## GaAlNa₂Se₄ (space group I4̄2m, No. 121)
PBEsol results
Hill shear modulus: 15.02 GPa
Hill Young's modulus E_H: 38.90 GPa
highest zone-center phonon frequency of the computed cell: 364.6 cm-1
NaAlSe₂–NaGaSe₂ mixing energy (I4/mcm endmembers as reference): 0.982 meV per atom
Poisson's ratio (Hill): 0.295

## GaAuBe₂Se₄ (space group I4̄2m, No. 121)
r²SCAN results
V/N: 20.6 A^3/atom

## anti-NiAs-type niobium nitride, +1.5% uniaxial strain along [1-100], other dimensions held
TPSS results
electronic DOS in a window of about ±0.2 eV centered on the Fermi energy: 0.207 states/eV per atom
⟨v_F⟩: 4.410 10⁵ m/s

## CaInFeF6 (space group P312)
PBEsol results
ρ_calc: 3.497 g/cm³
average nearest-neighbor distance ⟨d_NN⟩: 2.071 Å
unit cell dimension a: 5.693 Å
mean bond length between the Fe site and its 6 nearest neighbours: 1.955 Å

## ZrV5Au2 (space group P-4m2)
PET-OMat-S (machine-learned potential) results
shear sound speed (polycrystalline): 2.225 km s⁻¹
Debye temperature from elastic wave velocities: 298.4 K

## La₂MgSiO₆ (space group R3̄, No. 148)
PBEsol results
E_form: -3.26 eV/atom

## CsCl-type PdLi, +2% biaxial strain in the (111) plane
r²SCAN results
electronic DOS in a window of about ±0.2 eV centered on the Fermi energy: 0.294 states/eV per atom
⟨v_F⟩: 8.548 10⁵ m/s
E_strain: 4.813 meV per atom
average of the two in-plane principal stresses (tension taken as positive): 2.964 GPa

## SnNi₃ (space group P6₃/mmc, No. 194)
HSE06 results
V/N: 12.5 A^3/atom
measured: volume 12.89 Å³/atom (diffraction)

## Sr₅Ba₃Ge₁₆ (space group Pm, No. 6)
HSE06 results
remark: doubtful: the cells may differ in a second way, such as a distortion that only some of them made, so their differences needn't come from the stated change
computed direct gap E_g,dir: 0.971 eV

## CuAlSnSe4 (space group I-4)
MACE-MPA-0 (machine-learned potential) results
frequency of the lowest Γ-point optical mode (negative values denote imaginary frequencies): 67.78 cm-1

## Cd3ZnS4 (space group I-42m)
r²SCAN results
V/N: 23.8 A^3/atom

## epsilon-SnAg₃, -1% biaxial strain in the (001) plane
r²SCAN results
unit cell dimension a: 4.773 Å
unit-cell parameter b: 5.945 Å
cell parameter along the c axis: 5.266 Å
ρ_calc: 9.831 g/cm³
average nearest-neighbor distance ⟨d_NN⟩: 2.939 Å
distance from silver to the closest atom in its first coordination shell: 2.931 Å
measured: SnAg3 (Pmmn): a = 4.78, b = 5.968, c = 5.184 Å (diffraction, on the paper's own axes); unstrained SnAg3 (Cu3Ti type (oP8), Pmmn): density 9.93 g/cm³

## HgPb₂CdSTe₃ (space group Pm, No. 6)
LDA results
remark: doubtful: it includes the strain energy of another functional's geometry
E_form: -0.20 eV/atom

## SrPd2Sn2 (space group C2/m)
r2SCAN+SOC results
electronic DOS in a window of about ±0.2 eV centered on the Fermi energy: 0.430 states/eV per atom

## InPt₂F₈ (space group C2/m, No. 12)
vdW-DF-cx results
remark: doubtful: it includes the strain energy of another functional's geometry
E_form: -1.61 eV/atom

## ZnPtIrZr (space group I4̄m2, No. 119)
PET-OMat-S (machine-learned potential) results
remark: without LO-TO splitting
maximum zone-center phonon frequency (no LO-TO splitting): 218 cm-1